Computed values

With DFT-r2SCAN, we obtain for TlZnAsO$_{4}$ in #4 a r2SCAN high-frequency relative permittivity of 3.54.

Calculations on TiVB$_{4}$ in #191 with phonons alone in r²SCAN, at 300 K yield a r2SCAN electron mean free path at 300 K, including any spin-orbit correction of 12.3 nm and an intrinsic (phonon-limited) resistivity ρ$_{e}$-ph at T = 300 K (r²SCAN plus SOC correction, if any) of 7.96 μΩ·cm.

Calculations on YS$_{2}$ in #14 with DFT-r2SCAN yield a theoretical electronic band gap of 0.71 eV.

Calculations on Ho$_{2}$O$_{2}$Se in #164 with HSE06+D3 (remark: 4f levels left out) yield a theoretical electronic band gap of 3.15 eV.

Calculations on Fe$_{3}$Co$_{3}$Si$_{2}$ in #160 with r²SCAN+DMFT at 600 K with a fixed double counting, paramagnetic, with an assumed rate for phonons yield a ρ(T = 600 K) calculated within DMFT of 173 μΩ·cm and a DMFT thermopower in the paramagnetic state at 600 K of -37 μV/K.

With DFT-r2SCAN, we obtain for Sc$_{3}$AsTe$_{2}$ in #12 a calculated density of 5.39 g/cc, an energy above the convex hull of competing phases of 40 meV per atom, a cohesion energy of 4.68 eV atom⁻¹ and a DOS at the Fermi level of 0.58 per eV per atom.

Measurements on Dy (P63/mmc) find a density of 8531 kg/m³, or 8.531 g/cm³ (hexagonal). With DFT-r2SCAN, we obtain for alpha-Dy a calculated density of 8.36 g/cc and a DOS at the Fermi level of 0.87 per eV per atom.

With DD-r²SCANH with spin-orbit coupling, we obtain for MgCdSe$_{2}$ in #115 a theoretical electronic band gap of 3.01 eV.

Calculations on the Sn$_{4}$S$_{5}$(110) surface in #87 with r²SCAN+rVV10 yield a surface energy σ of 0.23 J m-2.

Calculations on Sr3Ga3TaSi2O14 in P321 with r²SCANh yield a formation energy from the elements of -2.95 eV atom⁻¹.

With r²SCAN+rVV10, we obtain for As$_{2}$TeSe$_{2}$ in #12 a volume per atom of 26.1 Å³/atom.

Calculations on Ga4GeSb2Te in I-42m (temperature: 600, bands: hse06, carriers: electrons, doping: 19) with r²SCAN's bands fitted to HSE06's (with spin-orbit coupling) yield a band gap used in the calculation (HSE06 with spin-orbit coupling) of 0.74 eV.

Calculations on HfCoAl$_{2}$ in #63 with DFT-r2SCAN yield a shear modulus of 83 GPa and a modulus of elasticity in tension of 210 GPa.

With anisotropic Eliashberg theory in r²SCAN, we obtain for Mg$_{3}$Pt$_{5}$ in #65 a T$_{c}$ (anisotropic Eliashberg, r2SCAN) of 0.0 K.

With DFT-r2SCAN, we obtain for the (10-1) surface of Sc4Ni2In5 in P2/m (no spin) a vacuum work function of 4.47 eV.

Calculations on Bi$_{2}$OSe$_{2}$ in #12 with r²SCAN+rVV10 yield a net magnetic moment μ of 0.00 μB/atom.

With DFT-r2SCAN, we obtain for the Mn$_{6}$AlSi(010) surface in #12 a surface energy σ of 1.86 J m-2.

With DFT-r2SCAN, we obtain for ErB₂C₂ (112) in P4/mbm a vacuum work function of 2.71 eV.

With r²SCAN+rVV10, we obtain for Ag$_{2}$CuAsS$_{4}$ in #82 a calculated density of 4.85 g/cc, an energy above the convex hull of competing phases of 22 meV per atom and a cohesion energy of 3.40 eV atom⁻¹.

Calculations on the Sc$_{2}$NiAs(10-1) surface in #11 with r²SCAN+rVV10 yield a surface energy σ of 1.27 J m-2.

With Meep, on r²SCAN+U with the gap of HSE06, we obtain for Sr$_{18}$Ni$_{13}$O$_{42}$ in #1 a WGP extinction ratio at 248 nm of 13.0 dB and a wire-grid polarizer transmittance at 248 nm of 49 %.

With r²SCAN+U, we obtain for the CaLaCrTiO$_{6}$(010) surface in #7 an ionisation energy of 5.37 eV.

Measurements on In4Se3 (Pnnm) find a Young's modulus of 47 GPa (ultrasonic pulse-echo). With DFT-PBEsol, we obtain for In$_{4}$Se$_{3}$ in #58 a shear modulus of 18 GPa and a modulus of elasticity in tension of 46 GPa.

Calculations on BaCu$_{2}$O$_{3}$ in #65 with r²SCAN+U yield a MFP above which phonons contribute half of κ$_{L}$ at 300 K from the Boltzmann transport equation with r²SCAN+U of 20.7 nm and a four-phonon scattering fraction for heat-carrying modes at 300 K from the Boltzmann transport equation with r2SCAN+U of 7.1 %.

Experiment gives HfSi2 (Cmcm) a density of 8030 kg/m³ (C49). With DFT-PBEsol, we obtain for C49 HfSi$_{2}$ in #63 a calculated density of 8.19 g/cc, an energy above the convex hull of competing phases of -63 meV per atom and a DOS at the Fermi level of 0.21 per eV per atom.

With r²SCAN+rVV10, we obtain for Ag$_{2}$PbTe$_{2}$S in #36 a theoretical electronic band gap of 0.00 eV.

Calculations on ScHf$_{6}$N$_{8}$ in #225 with the bands' velocities (r²SCAN, with PBEsol's spin-orbit correction) yield a r2SCAN plasma energy including any spin-orbit correction of 5.48 eV.

Calculations on Ta$_{2}$Se in #194 with r²SCAN+rVV10, from the optical spectrum yield an ω$_{p}$,intra of 4.71 eV.

Calculations on DyTiSbO6 in P312 with DFT-r2SCAN yield a calculated density of 6.33 g/cc and an energy above the convex hull of competing phases of 25 meV per atom.

Calculations on BaIn in #63 with r²SCAN+rVV10 yield a calculated density of 5.15 g/cc, an energy above the convex hull of competing phases of 37 meV per atom, a cohesion energy of 2.99 eV atom⁻¹ and a DOS at the Fermi level of 0.11 per eV per atom.

With DFT-r2SCAN, we obtain for Sr$_{4}$Os$_{6}$O$_{19}$ in #197 a volume per atom of 13.4 Å³/atom.

With r²SCAN+rVV10, we obtain for Hg$_{3}$ZrTe$_{2}$Cl$_{6}$ in #14 a net magnetic moment μ of 0.00 μB/atom.